Calculated properties

Calculations on the point defect v_Sb^0 in a sheet of Sb2Te5 (35-atom supercell, Sb-rich conditions) with DFT (r2SCAN) (remark: doubtful: it includes the strain energy of another functional's geometry) yield a formation energy of 1.3 eV. With DFT (PBEsol), we obtain for the (110) facet of HfTi3Cu2 (space group P4mm) (film thickness 8.4 Å) a surface energy σ of 2.2 J/m2. With PBEsol+DMFT, we obtain for the (110) facet of MoNiAu2 (space group P4mm) (film thickness 3.9 Å) a max. long-lived d moment (PM state) of 0.227 μB and a largest unscreened (instantaneous) d-shell local moment of 1.853 μB. Calculations on TaPd3 (space group P63/mmc) with DFT (r2SCAN) yield an atomic volume of 15 Å³/atom. Measurements on TaPd3 (I4/mmm) find a volume of 15.01 Å³/atom (diffraction). Calculations on the (100) surface of LaBiTe (space group Pnma) (12.0 Å film) with r2SCAN+SOC yield a vacuum work function of 4.4 eV. Calculations on EuFe2Si2 (space group I4/mmm) with DFT (PBEsol) (remark: doubtful) yield an atomic volume of 15 Å³/atom. With DFT (r2SCAN), we obtain for the point defect v_Hf^0 in Hf3S5Te (space group P31m) (supercell size: 54 atoms) (remark: doubtful: the cell, or its vacuum, may be too small for this result) a M_tot per cell of 1.901 μB and a highest spin moment of any atom of 0.744 μB. Calculations on the (001) facet of FePdSb4 (space group P21/c) (film thickness 6.4 Å) with hybrid DFT (HSE06) (remark: doubtful) yield a vacuum work function of 4.5 eV. Calculations on Sn4Te3Se (space group Pm-3m) with LAK (remark: doubtful: it includes the strain energy of another functional's geometry) yield a formation energy referenced to the Fm-3m phases of SnTe and SnSe of 19.76 meV/atom. Calculations on the point defect F_i^0 in MnTe2S6 (space group C2/m) (27-atom host supercell, chemical potentials taken from the elemental phases) with r2SCAN+rVV10 (remark: doubtful: a reported test of magnetic order or of stability may not show what is said of it) yield a formation energy of -1.8 eV. Calculations on TlMnAsI6 (space group P312) with GAM yield a magnetic moment per atom of 0.6 μB per atom. With HISS, we obtain for MnRhAsO (space group P4/nmm) a highest spin moment of any atom of 4.133 μB.